First-principles data

At the DFT (r2SCAN) level, HfZrMo4N6 in P312 (-1% biaxial strain in the (0001) plane) shows an ε⊥ (normal to the (0001) plane) of 0.503 %.
At the WC level, ordered Cd₀.₂₅Zn₀.₇₅Te in Cm, #8 (-2.25% biaxial strain in the (001) plane, other dimensions held) shows a calculated band-gap energy of 1.16 eV.
In the lab, unstrained MoTe2 (P63/mmc) shows a smallest direct gap of 1.06 eV (spectroscopic ellipsometry). At the GW (G0W0@PBEsol) level, alpha-MoTe₂ (+1.5% uniaxial strain along [11-20]) shows a calculated lowest direct bandgap of 1.187 eV.
At the HSE06@PBE level, an ultrathin sheet of Bi₂S₃ (on the lattice of Bi2Se3) shows a calculated band-gap energy of 1.42 eV.
At the r²SCAN+rVV10 level, CrBN₂ in P-6m2, #187 shows a net magnetization of 0.52 μB/atom.
At the DFT-PBEsol level, SnGe9 in Imm2 (-0.8% uniaxial strain along [001]) shows a lattice parameter along the a axis of 4.081 Å, a unit cell dimension b of 20.42 Å, a unit-cell parameter c of 5.716 Å, a mass per unit volume of 5.387 g cm⁻³, a mean NN distance of 2.469 Å and a minimum first-shell coordination distance d_min of Ge of 2.452 Å.
At the DFT-PBE level, ordered Ta₀.₄Nb₀.₆P in Amm2, #38 shows a mean atomic volume of 16.0 A^3/atom.
According to rSCAN, NbZrPb₂O₆ in R3m, #160 has a density of states N(E) averaged over approximately EF ± 0.2 eV of 0.388 states/eV per atom.
At the rev-vdW-DF2 level, MoWSe₂Te₂ in Pm, #6 (-1% uniaxial strain along [100]) shows a lattice parameter along the a axis of 6.018 Å, a unit cell dimension b of 3.407 Å, a unit-cell parameter c of 13.66 Å, a mass per unit volume of 8.218 g cm⁻³, a mean NN distance of 2.641 Å and a minimum first-shell coordination distance d_min of Se of 2.538 Å.
According to PBE+D3(BJ), SeS in P2, #3 (remark: doubtful) has a unit cell dimension b of 4.089 Å, a unit-cell parameter c of 7.271 Å and a minimum first-shell coordination distance d_min of S of 2.089 Å.
According to DFT-PBEsol, GeSi5 in P3m1 has a mean atomic volume of 20.6 A^3/atom.
At the PW91 level, an ultrathin sheet of GaCuSSe shows a calculated band-gap energy of 0.00 eV.